Simulation summary

## Au<sub>3</sub>PdN in Pm-3m
DFT-PBEsol results
volume: 15.2 A^3/atom

## ZnLiCsSe<sub>2</sub> in I-4m2
DFT (LDA) results
frequency of the lowest Γ-point optical mode (negative values denote imaginary frequencies): 70.53 1/cm

## MoNbTa<sub>2</sub>P<sub>4</sub> in P3m1
DFT-r2SCAN results
DOS within ~0.2 eV of E<sub>F</sub>: 0.299 states/eV per atom

## Sn7PbO12 in P1
DFT-r2SCAN results
conduction-band effective mass: 0.97 m_e

## SnRbAs in P3m1
DFT-HSE06 results
ΔE<sub>f</sub>: -0.41 eV/atom

## Y2VSbO8 in I-4m2, on the lattice of Y2VAsO8
DFT-HSE06 results
theoretical direct gap E<sub>g</sub>,dir: 5.353 eV

## zinc-blende boron nitride, +1.2% uniaxial strain along [001]
non-SCC DFTB (tight binding) results
remark: without LO-TO splitting
highest phonon wavenumber at q = 0 (without LO–TO splitting): 860 1/cm
observed: unstrained BN (zinc blende, F-43m): highest zone-centre phonon 1055 cm⁻¹ (UV Raman)

## Ba<sub>3</sub>Sb<sub>2</sub>O<sub>8</sub> in R-3m
DFT-HSE06 results
volume: 17.6 A^3/atom

## Bi<sub>2</sub>S<sub>2</sub>Te in C2/m
rVV10 results
volume: 29.8 A^3/atom

## ordered NaCd<sub>0.5</sub>Zn<sub>0.5</sub>F<sub>3</sub> in Fm-3m
DFT-HSE06 results
volume: 14.7 A^3/atom

## Hf3ZrTi2Au3Cu3 in Cmm2, +2.4% uniaxial strain along [001], other dimensions held
r2SCAN+SOC results
theoretical band-gap energy: 0.00 eV

## ThSi2-type yttrium disilicide, -3% uniaxial strain along [100]
DFT-r2SCAN results
DOS within ~0.2 eV of E<sub>F</sub>: 0.358 states/eV per atom
uniaxial stress (tension positive): -2.161 GPa

## Al<sub>3</sub>Ga<sub>3</sub>P<sub>2</sub>Sb<sub>4</sub> in P3m1
DFT-r2SCAN results
volume: 26.2 A^3/atom

## HfZrZnAg in P4mm
PET-MAD-S 1.6 (machine-learned potential) results
remark: doubtful: it relaxed to a cell whose proportions differ from the given one's by over 8%
frequency of the lowest Γ-point optical mode (negative values denote imaginary frequencies): 105.9 1/cm

## GaAgSe<sub>2</sub>O<sub>8</sub> in C2/m, -3% biaxial strain in the (001) plane
HSEsol results
theoretical direct gap E<sub>g</sub>,dir: 3.579 eV

## AlInScZr in I4/mmm
DFT-r2SCAN results
DOS within ~0.2 eV of E<sub>F</sub>: 0.759 states/eV per atom

## ZrBi<sub>2</sub>CaO<sub>6</sub> in R3, at 3 GPa
DFT-r2SCAN results
static dielectric constant ε<sub>0</sub>: 38.5

## PdNiV<sub>4</sub> in Cmmm, +1.5% biaxial strain in the (001) plane
DFT-r2SCAN results
remark: without LO-TO splitting
highest phonon wavenumber at q = 0 (without LO–TO splitting): 297 1/cm

## Ca<sub>2</sub>LiNSe in P4/mmm
DFT (LDA) results
theoretical band-gap energy: 0.78 eV

## ZrSeHI in Cm
DD-RSH-CAM results
theoretical band-gap energy: 2.50 eV

## palladium selenite in P2<sub>1</sub>/m, -1.6% biaxial strain in the (001) plane
PBEsol+DMFT results
theoretical band-gap energy: 1.26 eV
observed: PdSeO3 (P21/m): optical gap 2.71 eV (nanostructure, 2 layers, UV-vis absorption)

## TiNb2WP4 in Pmm2
DFT-PBEsol results
frequency of the lowest Γ-point optical mode (negative values denote imaginary frequencies): 90.70 1/cm

## Ge<sub>5</sub>C in Imm2
DFT (LDA) results
volume: 17.8 A^3/atom

## HfZrS2Te2 in Cm, +2% biaxial strain in the (100) plane
HISS results
theoretical direct gap E<sub>g</sub>,dir: 1.233 eV

## ordered Sr<sub>0.5</sub>Ca<sub>0.5</sub>Ir<sub>2</sub>Ge<sub>2</sub> in Cmmm, +1.5% biaxial strain in the (001) plane, other dimensions held
DFT-PBEsol results
DOS within ~0.2 eV of E<sub>F</sub>: 0.274 states/eV per atom
energy relative to the unstrained structure: 7.032 meV per atom
average in-plane stress (σ<sub>xx</sub> + σ<sub>yy</sub>)/2 (tensile > 0): 3.981 GPa

## SiSe2 in Ibam, at 2 GPa
DFT (LDA) results
remark: doubtful: it relaxed to a cell whose proportions differ from the given one's by over 8%; without LO-TO splitting
highest phonon wavenumber at q = 0 (without LO–TO splitting): 505 1/cm
observed: SiSe2 (bulk chain structure of edge-sharing tetrahedra, Ibam) at ambient pressure: highest zone-centre phonon 515 cm⁻¹ (Raman)

## AuRb<sub>5</sub>O<sub>2</sub>Te in P4/mmm, on the lattice of Rb5AgO2Te
HISS results
theoretical direct gap E<sub>g</sub>,dir: 2.830 eV

## CuRu<sub>4</sub>Ti<sub>3</sub> in Pmmm
MACE-MPA-0 (machine-learned potential) results
bulk modulus B<sub>0</sub>: 222 GPa

## Al<sub>3</sub>CuNiPt in P4mm
vdW-DF2 results
remark: without LO-TO splitting
highest phonon wavenumber at q = 0 (without LO–TO splitting): 328 1/cm

## ordered Sn<sub>0.125</sub>Si<sub>0.875</sub> in P-4m2, +1% biaxial strain in the (001) plane
DFT-HSE06 results
theoretical band-gap energy: 0.83 eV

## Ag<sub>2</sub>LaSrAs<sub>2</sub> in P-3m1
DFT-PBEsol results
remark: without LO-TO splitting
highest phonon wavenumber at q = 0 (without LO–TO splitting): 198 1/cm

## B<sub>5</sub>N<sub>2</sub>P<sub>2</sub>As in Cm
r2SCAN+SOC results
remark: doubtful
hole effective mass (harmonic mean over directions): 0.333 m_e